DFT results

- BeMg$_{4}$SSe$_{4}$ in R3m, No. 160: HSE06 computed energy gap 3.60 eV
- MnFe$_{2}$Co$_{3}$ in P4/mmm, No. 123: PBEsol computed energy gap 0.00 eV
- strontium pyroantimonate weberite, -2.4% biaxial strain in the (001) plane, other dimensions held: HSE06 computed energy gap 3.71 eV; vs lab value: unstrained Sr2Sb2O7 (weberite, Imma): band gap 4.0 eV
- Pb$_{2}$Zn$_{3}$CdO$_{6}$ in C2, No. 5: HSE06 computed energy gap 2.48 eV
- RbLi2BiBr6 in R-3: r²SCAN computed energy gap 3.80 eV
- Hf$_{3}$TeSe$_{8}$ in R-3m, No. 166: rVV10 computed energy gap 0.80 eV
- WMoS$_{3}$Se in P3m1, No. 156, at 2 GPa: HSE06+D3(BJ) computed energy gap 1.06 eV
- silver tetracyanoborate in P-43m, No. 215, -1% uniaxial strain along [001]: HSE06 computed energy gap 5.96 eV
- lithium peroxide in C2/m, No. 12: PBEsol computed energy gap 2.68 eV; vs lab value: LiO (P63/mmc): optical gap 3.0 eV (powder, 295 K, UV/Vis diffuse reflectance)
- YCuOS in P4/nmm, No. 129: HSE06 computed energy gap 2.92 eV
- Be$_{3}$HgTe$_{4}$ in P-43m, No. 215, +3% biaxial strain in the (110) plane, other dimensions held: B3PW91 computed energy gap 2.05 eV
- Ir$_{5}$Ni in P4/mmm, No. 123: HSE06 computed energy gap 0.00 eV
- Ta$_{2}$CoRu$_{5}$ in I4/mmm, No. 139: WC computed energy gap 0.00 eV
- Ni$_{2}$AuAl in P4/mmm, No. 123: HISS computed energy gap 0.00 eV
- SnCdTe$_{2}$ in P3m1, No. 156, -1.5% biaxial strain in the (0001) plane: r²SCAN+rVV10 computed energy gap 0.25 eV
- B2PAs in P-4m2, at 12 GPa: DD-RSH-CAM computed energy gap 1.70 eV